First-principles data

| Crystal | Space group | Case | Functional | Calculated VBM–CBM gap [eV] | lab value |
|---|---|---|---|---|---|
| tetragonal InAlO<sub>3</sub> | I4/mcm | cell parameters taken from LaAlO<sub>3</sub> | DFT-PBEsol | 0.3 | - |
| BaZnF4 | Cmc21 | -0.5% uniaxial strain along [100] | HSE06@PBE | 7.1 | - |
| trigonal WMo<sub>3</sub>S<sub>4</sub>Se<sub>4</sub> | P3m1 | under biaxial strain of +2.4% in the (0001) plane | DFT (LDA) | 0.3 | - |
| cubic Ta<sub>3</sub>AlC | Pm-3m | - | DFT-PBEsol | 0.0 | - |
| orthorhombic Zn<sub>3</sub>Ge<sub>3</sub>Sb<sub>4</sub>F<sub>4</sub> | Imm2 | - | DFT-PBE | 0.0 | - |
| MgZn4O5 | R3m | - | PBEsol0 | 3.3 | Mg0.2Zn0.8O (wurtzite, P63mc): band gap = 3.58 eV (film, 300 K, UV-Vis transmittance and reflectance) |
| monoclinic NaLaScNbO<sub>6</sub> | C2/m | under uniaxial strain of +3% in the [100] direction | DFT-PBEsol | 3.0 | - |
| hexagonal W<sub>3</sub>MoTe<sub>8</sub> | P-6m2 | - | HSE06@PBE | 1.1 | - |